Within PET-OMat-S+D3(BJ) (machine-learned potential), In4GaP5 (space group Cm) (-3% biaxial strain in the (010) plane) is found to have a strain energy of 18.08 meV/atom and a mean biaxial stress (tension positive) of -4.044 GPa.

zinc-blende PbTe (space group F-43m) was studied in GGA-PBE, where its calculated minimum direct band gap equals 1.202 eV. When PbTe (rocksalt, Fm-3m) is measured, the smallest direct gap is 0.32 eV (300 K).

Within SevenNet-l3i5 (machine-learned potential), Pb2ZrTaO6 (space group P4/mmm) (-1.5% biaxial strain in the (001) plane) is found to have a volume per atom of 14.0 A^3/atom.

hafnia (space group P4$_2$/nmc, #137) (+3% shear strain between [100] and [001]) was studied in HSE06@PBE, where its calculated minimum direct band gap equals 6.581 eV. Measurements on unstrained HfO2 (monoclinic, P21/c) find a smallest direct gap of 5.61 eV (powder, 300 K, diffuse reflectance).

Within GGA-PBEsol, Hf3W3Zr2C4 (space group P3m1) is found to have a density of states within about 0.4 eV of the Fermi energy of 0.655 states/eV per atom.

Within LDA, Ge$_2$S$_3$Se (space group P3m1, #156) (remark: doubtful: it includes the strain energy of another functional's geometry) is found to have a formation enthalpy of -0.30 eV per atom.

Li$_2$I$_3$ (space group R$\bar{3}$c, #167) (on the lattice of Ag2I3) was studied in GGA-PBE, where its density of states within about 0.2 eV of the Fermi energy equals 1.151 states/eV per atom.

Within PBE+U, Gd$_2$Cu$_9$Fe$_3$Sb$_7$ (space group P$\bar{6}$, #174) is found to have a highest spin magnetic moment among all atomic sites of 6.960 μ_B.

Within GGA-PBE, NiCu$_4$Sn (space group P6$_3$mc, #186) is found to have a net magnetic moment μ of 0.00 μ_B/atom.

Within optB88-vdW, Pb$_3$ZrSn$_2$O$_9$ (space group P4mm, #99) (on the lattice of Pb3ZrTi2O9) is found to have an effective mass of electrons of 0.41 m_0.

tantalum digermanide (space group I4/mmm, #139) (+3% uniaxial strain along [100], other dimensions held) was studied in GGA-PBEsol (remark: without LO-TO splitting), where its highest optical phonon frequency at Γ equals 222 cm^-1.

Within GGA-PBEsol, NaAgHgO$_2$ (space group I4mm, #107) (at 2.5 GPa) is found to have a density of states within about 0.2 eV of the Fermi energy of 0.121 states/eV per atom.

Within LDA, CaWO$_3$ (space group Pm$\bar{3}$m, #221) is found to have a calculated E$_g$ of 0.00 eV.

Within MACE-MPA-0+D3(BJ) (machine-learned potential), In$_3$GaAs$_4$ (space group Pm, #6) is found to have a formation enthalpy of -0.21 eV per atom.

Within LAK, KCuZrS$_3$ (space group Cmcm, #63) (remark: doubtful) is found to have an effective mass of electrons of 0.88 m_0.

Within HSE06@PBE, In$_2$GaAl$_3$P$_6$ (space group P$\bar{4}$m2, #115) (-2% biaxial strain in the (110) plane) is found to have a calculated E$_g$ of 2.06 eV.